r2SCAN predicts that MgAg₄P₂ [P4₂/mnm, no. 136] has a formation enthalpy of -0.04 eV/atom.
OFR2 predicts that Ti₂HfC [P6₃/mmc, no. 194] has a formation enthalpy of -0.53 eV/atom.
r2SCAN+D3(BJ)+SOC predicts that Hf₂RuCu [Fm3̄m, no. 225] has a formation enthalpy of -0.43 eV/atom.
PET-OMat-S (machine-learned potential) predicts that Ta4Mn [I4/m] has a formation enthalpy of -0.07 eV/atom.
LDA predicts that Hf2TaWC4 [I4/mmm] (remark: doubtful: it includes the strain energy of another functional's geometry) has a formation enthalpy of -0.65 eV/atom.
optB88-vdW predicts that Cd₅HgSe₂Te₄ [C2, no. 5] (remark: doubtful: it includes the strain energy of another functional's geometry) has a formation enthalpy of -0.39 eV/atom.
optB88-vdW gives Ga₇P₄As₃ [R3m, no. 160] (remark: doubtful: it includes the strain energy of another functional's geometry) a formation enthalpy of -0.37 eV/atom.
HSE06 predicts that Mg3VO4 [Cmmm] (remark: not the ground state) has a formation enthalpy of -2.70 eV/atom.
PET-OMat-S (machine-learned potential) gives VIr [Pm3̄m, no. 221] a formation enthalpy of -0.23 eV/atom.
PET-MAD-S 1.6 (machine-learned potential) predicts that Ta₃Ge₄Si₂ [C222, no. 21] has a formation enthalpy of -0.27 eV/atom.
r2SCAN gives ordered Si₀.₅Ge₀.₁Sn₀.₄ [I4̄m2, no. 119] a formation enthalpy of 0.15 eV/atom.
r2SCAN+SOC predicts that NbRh2 [Cmmm] has a formation enthalpy of -0.55 eV/atom.
HSE06 gives Sc8CuRuRh2 [I4/mmm] a formation enthalpy of -0.58 eV/atom.
LDA gives BaAu₂SnSe₄ [I222, no. 23] (remark: doubtful: it includes the strain energy of another functional's geometry) a formation enthalpy of -0.63 eV/atom.
r2SCAN predicts that tribarium silicate (Ba₃SiO₅) [P4̄3m, no. 215] has a formation enthalpy of -3.11 eV/atom.
rSCAN predicts that Zn₂Ga₃InO₈ [R3̄m, no. 166] (remark: doubtful: it includes the strain energy of another functional's geometry) has a formation enthalpy of -1.94 eV/atom.
RPA@r2SCAN gives LiZnH₃ [R3̄c, no. 167] a formation enthalpy of -0.10 eV/atom.
HSE06 predicts that W₂PtIr [Amm2, no. 38] (remark: doubtful: it includes the strain energy of another functional's geometry) has a formation enthalpy of -0.15 eV/atom.
HSE06 gives BaNi₂As₂ [C2/m, no. 12] (remark: doubtful: it includes the strain energy of another functional's geometry) a formation enthalpy of -0.72 eV/atom.
optB88-vdW gives Li₂PbSSe₂ [Cmc2₁, no. 36] a formation enthalpy of -0.80 eV/atom.
PET-OMAD-S (machine-learned potential) predicts that ScMg₂Sb [P4/mmm, no. 123] has a formation enthalpy of -0.42 eV/atom.
PET-OMat-S (machine-learned potential) gives HfMoC [Fmmm, no. 69] a formation enthalpy of -0.01 eV/atom.
SG4 gives Cd4HgS4Se [R3m] a formation enthalpy of -0.46 eV/atom.
RPA@r2SCAN gives 6R-plumbous iodide [R3̄m, no. 166] a formation enthalpy of -0.88 eV/atom. As measured, PbI2 (P-3m1) has a formation enthalpy of -175.5 kJ/mol (standard enthalpy quoted from a thermochemical table).
SevenNet-l3i5 (machine-learned potential) gives Hf₂WN₃ [I4/mmm, no. 139] a formation enthalpy of -1.11 eV/atom.
vdW-DF2 gives Rb2HgSe [Fm-3m] a formation enthalpy of -1.03 eV/atom.
MACE-MPA-0 (machine-learned potential) gives CaNbNO₂ [P4mm, no. 99] a formation enthalpy of -2.26 eV/atom.
BLYP predicts that MoRu [Pmmn] (remark: doubtful: it includes the strain energy of another functional's geometry) has a formation enthalpy of 0.15 eV/atom.
r2SCAN gives MgLaNi₂Sb₂ [P3̄m1, no. 164] a formation enthalpy of -0.69 eV/atom.
vdW-DF3-opt2 predicts that YIrGa₅ [P4/mmm, no. 123] has a formation enthalpy of -0.55 eV/atom.
MACE-MPA-0 (machine-learned potential) gives NbCo4Al [F-43m] a formation enthalpy of -0.24 eV/atom.
MACE-MPA-0+D3(BJ) (machine-learned potential) gives Cs6Ag3AuI2 [I4mm] a formation enthalpy of -0.57 eV/atom.